First-principles data

r2SCAN+rVV10 run on La2PtAs2 [P63/mmc] finished: nearest neighbours (Pt–As) = 2.52 Å, nearest neighbours (La–As) = 3.09 Å
r²SCAN run on SrCu2AgSb2 [P-3m1] finished: wavelength (dip in reflectance) = 700 nm, reflectance (dip in reflectance) = 30 %
r²SCAN run on CaAlSi [I41md] finished: states at the Fermi level per eV per atom of its element (Ca 3d) = 0.41, states at the Fermi level per eV per atom of its element (Al 3p) = 0.28, states at the Fermi level per eV per atom of its element (Si 3p) = 0.20
r²SCAN run on Sc4Rh3Pt [R-3m] finished: formation energy = -1.12 eV/atom
r²SCAN run on MgP4 [P21/c] finished: mean electron effective mass = 0.50 m_e
r2SCAN+U shifted to the HSE06 gap run on Ba3Ce2O5Cl2 [I4/mmm] finished: refractive index at long wavelengths = 1.91, electronic permittivity = 3.64, refractive index at 589 nm = 1.99, birefringence at long wavelengths = 0.020, birefringence at 589 nm = 0.039, onset of direct absorption at 1 per μm = 2.43 eV
r2SCAN+U run on Cu2CoSeO6 [C2/c] finished: energy above hull = 133 meV/atom, density = 5.74 g/cm³
r²SCAN run on RbGd(SO4)2·H2O [P21/c] finished: volume = 13.1 Å³/atom; vs observed: volume 13.02 Å³/atom (diffraction)
r²SCAN run on Y8RuCu2 [C2/m] finished: mean Bader basin volume (Y) = 21.1 Å³, mean Bader basin volume (Ru) = 44.1 Å³, mean Bader basin volume (Cu) = 35.5 Å³
r²SCAN run on Li4PuO4 [C2/m] finished: nearest neighbours (Li–O) = 1.89 Å, nearest neighbours (Pu–O) = 2.14 Å
r²SCAN run on Sr2Au4InAl3 [P-4m2] finished: mean Bader basin volume (Sr) = 18.9 Å³, mean Bader basin volume (Au) = 32.2 Å³, mean Bader basin volume (In) = 21.6 Å³, mean Bader basin volume (Al) = 10.9 Å³
r²SCAN run on Hf4CrZn3 [P4/mmm] finished: interband ε2 (3 eV) = 18, interband ε2 (5 eV) = 8.2
r²SCAN run on Hf3Pt4Bi2Sb2 [I-42m] finished: mean electron effective mass = 0.26 m_e
r2SCAN+rVV10 run on FrCeAuTe3 [Cmcm] finished: mean Bader charge (Fr) = 0.78 e, mean Bader charge (Ce) = 1.68 e, mean Bader charge (Au) = -0.39 e, mean Bader charge (Te) = -0.69 e
r²SCAN run on CoMnN2 [I-42d] finished: log moment slope with log volume = 1.76, hydrostatic bulk modulus = 170 GPa
r²SCAN run on Ca3Pd2In9 [Immm] finished: volume = 23.9 Å³/atom